DFT results

Formula & Space group & System & experimental value & Functional & Result \\
\hline
LaAu$_5$ & No. 191 & - & - & HISS & DOS within ~0.4 eV of E$_F$ 0.405 states/eV per atom \\
Ti$_4$AlAsN$_2$ & No. 187 & - & - & SG4 & DOS within ~0.4 eV of E$_F$ 0.452 states/eV per atom \\
Heusler TiCo$_2$Al & No. 225 & - & ordered moment = 0.35 μB (for Co) & DFT-LDA & DOS within ~0.4 eV of E$_F$ 0.702 states/eV per atom; DOS spin polarization near E$_F$ 19.73 %; largest atomic spin magnetic moment 0.426 Bohr magnetons \\
TiNb$_2$Ru$_4$Al & No. 166 & neutral antisite Ru on the Al sublattice (Ru$_{Al}$), 32-atom cell & - & DFT (PBEsol) & DOS within ~0.4 eV of E$_F$ 0.498 states/eV per atom \\